Simulation summary

| formula | symmetry | system | theory | result | expt. |
|---|---|---|---|---|---|
| GaLu4Mg3 | P4/mmm | - | PBEsol+SOC | electronic density of states near the Fermi level (within about 0.2 eV) 0.843 states/eV per atom | - |
| Si7C | Pm | under biaxial strain of +3% in the (100) plane | r2SCAN | atomic volume 18 Å³/atom | - |
| Pb2YFe3O8 | P4/mmm | - | GAM | electronic density of states near the Fermi level (within about 0.4 eV) 0.278 states/eV per atom; spin polarization around the Fermi energy -50.99 %; maximum spin magnetic moment on a single atom 3.947 μ_B | - |
| beta-lithium orthotantalate | - | +1% [001] uniaxial strain | HSE06 | computed smallest direct gap 6.300 eV; elastic strain energy 0.383 meV/atom; longitudinal stress in uniaxial tension (+) or compression (−) 1.503 GPa | unstrained Li3TaO4 (C2/c): smallest direct gap 4.85 eV (diffuse reflectance) |